Calculated properties

DFT-PBEsol predicts that AgBiPI (space group R3m, #160) has a calculated VBM–CBM gap of 0.0 eV.

DFT-PBEsol predicts that a (001) slab of S-phase MgCuAl2 (t_film = 10.6 Å) has a work function φ of 4.2 eV.

DFT-PBEsol gives a (001) slab of Co (space group Fm-3m, #225) (t_film = 8.7 Å) a work function φ of 4.8 eV. As measured, Co (fcc, Fm-3m) has a work function of 5 eV.

PET-OMat-S (machine-learned potential) gives the (110) surface of TaC (space group F-43m) (8.4 Å film) a surface energy per unit area of 2.0 J m⁻². In experiments on TaC (phase not stated), the mean surface energy is 1.29 J/m² (1373 K).

HSE06@PBE gives a (0001) slab of gallium aluminum oxide (GaAlO3) (space group R-3, #148) (t_film = 13.4 Å) a calculated VBM–CBM gap of 5.3 eV. Measurements on GaAlO3 (alloy, R-3c) find a band gap of 6.45 eV (film, XPS energy-loss onset).

DFT (LDA) predicts that NiSi2 (space group Fm-3m) has a mean density of states in a window of roughly ±0.4 eV centred on EF of 0.287 states/eV per atom.

DFT-PBEsol gives a neutral N monovacancy in willemite-II Si3N4 (28 atoms/cell) an average outward movement of the atoms coordinating the defect site of -0.063 Å and a maximum host-atom displacement of 0.078 Å.

GLLB-SC gives CaSO4 (space group F-43m, #216) a calculated VBM–CBM gap of 11.0 eV.